First-principles data

Mg2Cd2SeTe3 (space group Amm2), +1% uniaxial strain along [001]; DFT-r2SCAN; calculated Eg (direct): 1.602 eV
Br2 In1 K1 (space group P-3m1); DFT-PBE; calculated Eg (direct): 2.724 eV
hexagonal GaN, +1% (0001) biaxial strain; HSE06@PBE; calculated Eg (direct): 2.797 eV [observed: unstrained GaN (wurtzite, P63mc): band gap 3.5 eV (300 K)]
rhombohedral BaTiO3; GW (G₀W₀@PBE); calculated Eg (direct): 4.739 eV [observed: BaTiO3 (tetragonal, P4mm): smallest direct gap 3.05 eV (single crystal, 298 K, from k^2 extrapolation, optical absorption edge)]
Bi2 Sb2 Sn1 Te7 (space group P3m1), +0.8% (0001) biaxial strain; PBE0@PBE (remark: doubtful: the step to a band edge, which was taken from another method's bands, may not hold here); calculated Eg (direct): 0.728 eV
MgSiN2 (space group R3m); PBE+D3(BJ); calculated Eg (direct): 1.588 eV [observed: MgSiN2 (Pna21): smallest direct gap 6.35 eV (film, optical transmittance)]
Ge1 N4 Si2 (space group P2_1/m); DFT-PBE; calculated Eg (direct): 3.528 eV
Ge3 N8 Si2 Sn1 (space group C2); DFT-PBE; calculated Eg (direct): 2.113 eV
Mo1 Te4 W1 (space group Cm), -0.8% [010] uniaxial strain; rev-vdW-DF2; calculated Eg (direct): 0.969 eV
B1 In5 N6 (space group P31m); DFT-PBEsol; calculated Eg (direct): 0.214 eV
As1 Sc1 Se2 Te1, two-dimensional crystal, keeping the ScSbSe2Te lattice; revPBE; calculated Eg (direct): 0.355 eV
Pb2TiSiO6 (space group Fm-3m); DFT-r2SCAN; calculated Eg (direct): 2.072 eV